Simulation summary

## Th3P4-type La3Te4
r²SCAN+D3 results
formation energy: -1.88 eV per atom

## sperrylite (platinum diarsenide)
OFR2 results
formation energy: -0.59 eV per atom
measured: formation enthalpy -0.607 eV per atom (give or take 0.051, at 298 K, from decomposition pressures by torsion effusion)

## ErPdBi in F-43m
HSE06+D3 results
remark: 4f levels left out
computed band gap: 0.30 eV

## ThCr2Si2-type BaPd2As2 in I4/mmm
MS2 results
lattice constant a: 4.458 Å
lattice constant c: 10.472 Å
measured: a = 4.486, c = 10.315 Å (high-temperature form, ThCr2Si2 type)